Computed values

formula & symmetry & case & functional & result & experiment \\
\hline
cubic strontium titanium oxide & No. 221 & - & r²SCAN+rVV10 & shear modulus (Hill average) 125.2 GPa; Young's modulus (Hill average) 309.0 GPa; elastic constant C11 363.7 GPa; elastic constant C12 109.2 GPa; elastic constant C44 123.8 GPa & shear modulus = 116.8 GPa, Young's modulus = 285 GPa, C11 = 316 GPa (cubic, single crystal, 298 K, adiabatic), C12 = 100.64 GPa (cubic, single crystal, 298 K), C44 = 121.5 GPa (cubic, single crystal, 298 K) \\
BaCaTi2O6 & P4mm & - & r²SCAN+rVV10 & shear modulus (Hill average) 45.71 GPa; Young's modulus (Hill average) 123.0 GPa; elastic constant C11 336.4 GPa; elastic constant C12 90.06 GPa; elastic constant C13 83.82 GPa & - \\
MgZnSnO4 & Imma & - & rigid-ion Morse (force field) & shear modulus (Hill average) 49.48 GPa; Young's modulus (Hill average) 134.0 GPa & - \\
cubic hafnium dioxide & - & - & PBE & shear modulus (Hill average) 113.0 GPa; Young's modulus (Hill average) 295.0 GPa; elastic constant C11 563.8 GPa; elastic constant C12 96.25 GPa; elastic constant C44 66.23 GPa & HfO2 (P21/c): shear modulus = 109.2 GPa (powder, sonic resonance at room temperature); HfO2 (monoclinic, P21/c): Young's modulus = 246 GPa (ceramic, 298 K) \\
Ru3ZrN4 & C2/m & - & PET-MAD-S 1.6 (machine-learned potential) & shear modulus (Hill average) 91.12 GPa; Young's modulus (Hill average) 247.5 GPa; Poisson's ratio (Hill average) 0.358; longitudinal speed of sound in a polycrystal 6.701 km/s; transverse speed of sound in a polycrystal 3.151 km/s; elastic Debye temperature 487.1 K & - \\
Al2CuCo & No. 160 & - & PET-OMat-S (machine-learned potential) & shear modulus (Hill average) 49.71 GPa; Young's modulus (Hill average) 130.3 GPa; elastic constant C11 168.6 GPa; elastic constant C12 97.39 GPa; elastic constant C13 67.04 GPa; elastic constant C33 238.0 GPa & - \\
CuAg5Ge2 & No. 25 & - & MACE-MPA-0 (machine-learned potential) & shear modulus (Hill average) 15.30 GPa; Young's modulus (Hill average) 43.11 GPa; Poisson's ratio (Hill average) 0.408; longitudinal speed of sound in a polycrystal 3.304 km/s; transverse speed of sound in a polycrystal 1.300 km/s; elastic Debye temperature 170.1 K & - \\
AlIn2Sb3 & No. 20 & lattice fixed to that of Ga2AlSb3 & PET-OMAD-S+D3(BJ) (machine-learned potential) & shear modulus (Hill average) 19.67 GPa; Young's modulus (Hill average) 43.81 GPa; Poisson's ratio (Hill average) 0.114; longitudinal speed of sound in a polycrystal 2.697 km/s; transverse speed of sound in a polycrystal 1.781 km/s; elastic Debye temperature 191.7 K & - \\
ScAlO3 & No. 156 & - & MACE-MPA-0 (machine-learned potential) & shear modulus (Hill average) 51.72 GPa; Young's modulus (Hill average) 129.5 GPa; elastic constant C11 293.0 GPa; elastic constant C12 98.28 GPa; elastic constant C13 20.15 GPa; elastic constant C33 87.21 GPa & ScAlO3 (perovskite, Pnma): shear modulus = 140 GPa (isotropic aggregate value) \\
antifluorite dimagnesium germanide & No. 225 & - & LDA & shear modulus (Hill average) 47.45 GPa; Young's modulus (Hill average) 111.2 GPa; elastic constant C11 119.8 GPa; elastic constant C12 24.66 GPa; elastic constant C44 47.35 GPa; Poisson's ratio (Hill average) 0.171 & shear modulus = 46.8 GPa (Voigt average from measured stiffnesses), C11 = 117.9 GPa (sound velocities), C12 = 23 GPa, C44 = 47 GPa (single crystal, 298 K, adiabatic) \\
Sn5Si3 & No. 215 & - & PBEsol & shear modulus (Hill average) 31.48 GPa; Young's modulus (Hill average) 79.26 GPa; elastic constant C11 85.51 GPa; elastic constant C12 39.40 GPa; elastic constant C44 38.78 GPa; Poisson's ratio (Hill average) 0.259 & - \\
BST 50/50 & No. 225 & - & rigid-ion Morse (force field) & shear modulus (Hill average) 91.66 GPa; Young's modulus (Hill average) 232.1 GPa; elastic constant C11 239.3 GPa; elastic constant C12 128.3 GPa; elastic constant C44 128.3 GPa; Poisson's ratio (Hill average) 0.266 & - \\